Pb2SSe, sheet by r2SCAN → calculated Eg (direct) 1.847 eV
Bi₂ClO₄Y (#123), ε = +2.25% along [001], all other strain components zero by PBEsol → calculated energy gap 1.15 eV; vs expt.: unstrained Bi2ClO4Y (P4/mmm): band gap = 2.5 eV (powder, diffuse reflectance)
HgZn7SeTe7 (Pm), +2% uniaxial strain along [001] by PBE → calculated energy gap 0.34 eV
AlMn₄O₈Si (#2) by PBE+U → maximum site-projected spin moment 4.630 Bohr magnetons
AgGa₃La (#119) by PBEsol → electronic DOS in a window of about ±0.2 eV centered on the Fermi energy 0.259 states/eV per atom
ScAlIn2O6 (R3), -1.2% biaxial strain in the (10-10) plane by PBEsol → ΔE vs. the undeformed cell 3.251 meV atom⁻¹, mean biaxial stress (tension positive) -3.596 GPa
HfN₂Nb (#74), at a pressure of 10 GPa by PBEsol → lattice parameter a 6.212 angstrom, cell length b 8.779 angstrom, c 6.209 angstrom, mass density 11.75 g/cm3, nearest-neighbor distance averaged over all atoms 2.188 angstrom, minimum first-shell coordination distance d_min of Nb 2.195 angstrom
Ge2Si (I-4m2), +2% biaxial strain in the (110) plane, other dimensions held by r2SCAN → calculated energy gap 0.60 eV
Hf₂NbO₈Ti (#111), uniaxially strained by -1.6% along [001] by PBE (remark: doubtful) → electronic DOS in a window of about ±0.4 eV centered on the Fermi energy 0.234 states/eV per atom, electron spin polarization in an energy window around EF 54.98 %
B2AsSb (P3m1) by GW (G₀W₀@PBE) → calculated energy gap 1.13 eV
Al₂Ga₂PSb₃ (#38) by PBEsol → longest P bond length in the first coordination shell 2.487 angstrom
As₅GaSb₄ (#8) by PET-OMAD-S (machine-learned potential) → cell volume per atom 29.3 A^3/atom